r²SCAN+D4 run on α-strontium metasilicate, -0.5% biaxial strain in the (010) plane finished: calculated band gap = 5.32 eV
DFT-r2SCAN run on RuTiZrPb3O9 (Amm2, no. 38) finished: longest distance from Zr to its first shell of neighbours = 2.190 Å
DFT-r2SCAN run on IrTaTi2 (Ama2, no. 40) finished: volume = 16.1 Å³/atom
DFT-HSE06 run on NbLaBa2O6 (C2/m, no. 12), +3% uniaxial strain along [010], other dimensions held finished: mean distance to the nearest neighbour = 2.183 Å, shortest distance from Nb to its first shell of neighbours = 1.994 Å, longest distance from Nb to its first shell of neighbours = 2.013 Å
DFT-r2SCAN run on HfFeRhIn (P42/mmc) finished: density of states within about 0.4 eV of the Fermi level = 0.305 states/eV per atom, energy relative to the F-43m order = 5.297 meV/atom
DFT (LDA) run on NiPd2Fe4Mn (P4/mmm, no. 123), +2.4% uniaxial strain along [100] finished: net moment = 1.98 μB/atom
DFT-HSE06 run on Cu2ScLuO2Se2 (P4mm, no. 99), -4.5% uniaxial strain along [110] finished: onset of strong absorption (10 per μm) = 3.005 eV, reflectance at 589 nm = 24.33 %, refractive index at 589 nm = 2.946, extinction coefficient at 589 nm = 0.000, refractive index at 193 nm = 2.893, extinction coefficient at 193 nm = 1.422
PET-MAD-S 1.6+D3(BJ) (machine-learned potential) run on Na2AgF3 (P-3m1) finished: volume = 12.7 Å³/atom
PET-OMat-S+D3(BJ) (machine-learned potential) run on carbon disulfide (CS2) (Pa-3, no. 205), at 2 GPa finished: volume = 22.3 Å³/atom
DFT-HSE06 run on gallium phosphate (GaPO4) (C2/m, no. 12) finished: calculated smallest direct gap = 5.787 eV; vs experiment: GaPO4 (P3121): band gap = 7.1 eV
HSE12 run on Ni2PtCo (I-4m2, no. 119) finished: net moment = 1.10 μB/atom
PBEsol+DMFT run on RhIrAl (Fmmm) finished: largest lasting moment of a d shell in the paramagnet = 0.043 μB, largest instantaneous moment of a d shell = 1.149 μB, mass enhancement of the quasiparticles = 1.040
PET-OMat-S (machine-learned potential) run on Ni2CoRu (Imm2, no. 44) finished: volume = 11.7 Å³/atom
rev-vdW-DF2 run on TaSn2VTe7Se (Pm, no. 6) finished: volume = 28.5 Å³/atom
DFT-PBEsol run on Pb2SnSi13 (P-42m, no. 111), +1.2% biaxial strain in the (001) plane finished: volume = 23.1 Å³/atom
N12 run on PdPt2NiGe2 (P3m1) finished: density of states within about 0.2 eV of the Fermi level = 0.422 states/eV per atom